First-principles data

| Formula | Space group | Method | Result | experiment |
|---|---|---|---|---|
| Ta₅WOs₃Cu intermetallic | R3m, No. 160 | PBE | net magnetic moment μ 0.0 μ_B/atom | - |
| CeCo₂Ni₂Si (cerium cobalt nickel silicide) | Cccm, No. 66 | r²SCAN | V/N 14 A^3/atom | - |
| NaSb | P212121 | HSE06 | V/N 31 A^3/atom | NaSb (P21/c): volume = 29.80 Å³/atom (diffraction) |
| cesium peroxide | Immm, No. 71 | HSE06 | computed band gap E_g 3.2 eV | - |